BEEF-vdW predicts that La4SnPTe2 in #10 has a mean atomic volume of 33.5 A^3/atom.

HSE06+D3 gives C4H10N2O4 in #19 ((001) plane strained biaxially by -1%) a mean atomic volume of 7.7 A^3/atom. Measurements on unstrained C4H10N2O4 (P212121) find a volume of 8.11 Å³/atom (diffraction).

SevenNet-0 (machine-learned potential) predicts that PtAuO2 in #10 (-1% [001] uniaxial strain) has a mean atomic volume of 14.6 A^3/atom.

r2SCAN+D3(BJ) gives WSn2S4Se2 in #187 a mean atomic volume of 22.6 A^3/atom.

TM gives Cu2TeSe6 in #162 a mean atomic volume of 20.2 A^3/atom.

PBEsol predicts that PtZn2Si in #194 has a mean atomic volume of 14.9 A^3/atom.

SevenNet-l3i5 (machine-learned potential) gives HfWCSi in #160 a mean atomic volume of 14.3 A^3/atom.

rev-vdW-DF2 predicts that Y2AuMg in #225 has a mean atomic volume of 24.3 A^3/atom.

HSE06 gives potassium hexafluorouranate(IV) in #189 a mean atomic volume of 15.6 A^3/atom. Measurements on it find a volume of 15.49 Å³/atom (diffraction).

HSE06+D3 gives C13H10N4Te5 in #5 ((010) plane strained biaxially by -0.75%) a mean atomic volume of 15.1 A^3/atom.

SevenNet-l3i5 (machine-learned potential) predicts that TaNb2SiC4 in #156 (P3m1 ordering, 20% unlike pairs) has a mean atomic volume of 13.4 A^3/atom.

rev-vdW-DF2 predicts that Ta5S8 in #12 (P = 3 GPa) has a mean atomic volume of 17.3 A^3/atom.

revTPSS predicts that Sr2RuS4 in I4/mmm has a mean atomic volume of 22.7 A^3/atom.

r2SCAN gives Ni3Ag2In in #5 (P = 5 GPa) a mean atomic volume of 13.8 A^3/atom.

PBEsol predicts that SrPt2GaAl in I-4m2 has a mean atomic volume of 19.6 A^3/atom.

r2SCAN predicts that K2LiTiCl6 in P-3m1 has a mean atomic volume of 25.1 A^3/atom.

r2SCAN predicts that Pb4SSeTe2 in Cmmm has a mean atomic volume of 31.7 A^3/atom.

LDA gives Pb4H6Cl10Si4 in #2 (P = 1.5 GPa) a mean atomic volume of 20.2 A^3/atom.

HSE06 gives YPd in Cmcm a mean atomic volume of 22.5 A^3/atom.

rev-vdW-DF2 gives hafnium triselenide in #11 (-1.5% [010] uniaxial strain) a mean atomic volume of 23.1 A^3/atom.

r2SCAN gives GeFe2O4 in Fd-3m (-2% biaxial strain in the (111) plane) a mean atomic volume of 10.4 A^3/atom. In the lab, unstrained GeFe2O4 (Fd-3m) shows a volume of 10.63 Å³/atom (diffraction).

PET-OMat-S (machine-learned potential) predicts that In4Pd6SnPb in #12 ((100) plane strained biaxially by +1%) has a mean atomic volume of 19.0 A^3/atom.

MACE-MPA-0 (machine-learned potential) gives MgPbSnSe3 in #156 a mean atomic volume of 26.3 A^3/atom.

r2SCAN predicts that Mn2Ni2Al7 in #12 (remark: doubtful: the cells may be in different spin or electronic states, so their differences needn't come from the stated change) has a mean atomic volume of 13.3 A^3/atom.